DFT results

LDA+U gives Fe2OF3 (Cmcm) (+0.5% biaxial strain in the (001) plane) (remark: not the ground state) a net moment of 1.5 μB per atom. GGA-PBEsol gives a 2D slab of Hf2ZrTaSe8 (+1% uniaxial strain in its plane, at right angles to a shortest lattice vector, other dimensions held) a calculated band gap of 0.0 eV. GGA-PBEsol predicts that ZrSn2N4 (Pm) has a mean distance from the Zr site to its 4 nearest neighbours of 2.067 Å. PET-OMat-S (machine-learned potential) predicts that NiCu2Al5 (Pmm2) has a volume of 14 Å³ per atom. rev-vdW-DF2 gives AgNO2 (Imm2) a volume of 13 Å³ per atom. In experiments on it, the volume is 14.10 Å³/atom (diffraction). HSE03 gives Ag2LiScF6 (Fm-3m) (at 6 GPa) a calculated band gap of 4.0 eV. r²SCAN gives ScPdC2 (P4/nmm) a density of states within about 0.2 eV of the Fermi level of 0.367 states/eV per atom. GGA-PBEsol gives InGaAlSb3 (P3m1) (remark: doubtful) a shear modulus (Hill average) of 23.02 GPa, a Young's modulus (Hill average) of 59.64 GPa, an elastic constant C11 of 80.25 GPa, an elastic constant C12 of 38.11 GPa, an elastic constant C13 of 26.40 GPa and an elastic constant C33 of 95.15 GPa. MACE-MPA-0 (machine-learned potential) predicts that SrLu2SnO6 (R32) (remark: without LO-TO splitting) has a top optical phonon of 662 cm⁻¹. PBE+U gives bracewellite (HCrO2) a net moment of 0.8 μB per atom. r²SCAN gives K2MnAlF7 (Imma) a largest spin moment on one atom of 4.630 μB. mBJ gives MgSiAs2O8 (Amm2) (+2% uniaxial strain along [010], other dimensions held) (remark: doubtful) a hole mass (harmonic mean over directions) of 3.402 m_e. r²SCAN gives Ti3CrW2N6 (P-6) (remark: doubtful) a density of states within about 0.4 eV of the Fermi level of 0.247 states/eV per atom. GGA-PBEsol gives wurtzite GaSb (P6_3mc) (-3% biaxial strain in the (10-10) plane, other dimensions held) (remark: without LO-TO splitting) a top optical phonon of 240 cm⁻¹. As measured, GaSb (F-43m) has a highest zone-centre phonon of 226 cm⁻¹ (by Raman scattering, on a bulk sample). GGA-PBEsol predicts that VGeAl (Fdd2) has a density of 5.858 g/cm³, a mean distance to the nearest neighbour of 2.553 Å, a lattice constant a of 4.832 Å, a lattice constant b of 8.619 Å, a lattice constant c of 8.198 Å and a mean distance from the Al site to its 10 nearest neighbours of 2.685 Å. r²SCAN gives CdHgS2 (Cm) (-1% uniaxial strain along [100]) a hole mass (harmonic mean over directions) of 0.235 m_e, an energy relative to the unstrained cell of 0.407 meV/atom and a uniaxial stress, positive in tension of -0.450 GPa. WC predicts that Ni2SeO (P4/mmm) (at 7.5 GPa) has a calculated band gap of 0.0 eV. GGA-PBE predicts that SnWO5 (I4mm) (remark: doubtful) has a hole mass (harmonic mean over directions) of 1.558 m_e. CHGNet 0.3.0 (machine-learned potential) predicts that RuCoPtSi6 (Imm2) (+1% biaxial strain in the (100) plane, other dimensions held) (remark: doubtful: it relaxed to a cell whose proportions differ from the given one's by over 8%) has an energy relative to the unstrained cell of 3.393 meV/atom and a mean in-plane stress, positive in tension of 3.635 GPa. HSE06@PBE gives anatase-type ZrO2 a calculated band gap of 5.8 eV. In the lab, ZrO2 (phase not stated) shows a band gap of 5.8 eV. PET-MAD-S 1.6 (machine-learned potential) gives tetragonal perovskite PbTiO3 (+2% biaxial strain in the (110) plane) a volume of 13 Å³ per atom. Measurements on unstrained PbTiO3 (P4mm) find a volume of 12.66 Å³/atom (90 K, diffraction). GGA-PBE gives TaP (P-6m2) a density of states within about 0.2 eV of the Fermi level of 0.150 states/eV per atom and a mean Fermi velocity of 4.099 10⁵ m/s. revPBE+D3(BJ) predicts that zinc-blende ZnS (F-43m) (-1% uniaxial strain along [111]) has a volume of 19 Å³ per atom. Experiment gives unstrained ZnS (F-43m) a volume of 19.84 Å³/atom (diffraction). r2SCAN+D3(BJ)-ATM predicts that α-LiSiNO (-1.2% uniaxial strain along [010]) has a volume of 10 Å³ per atom.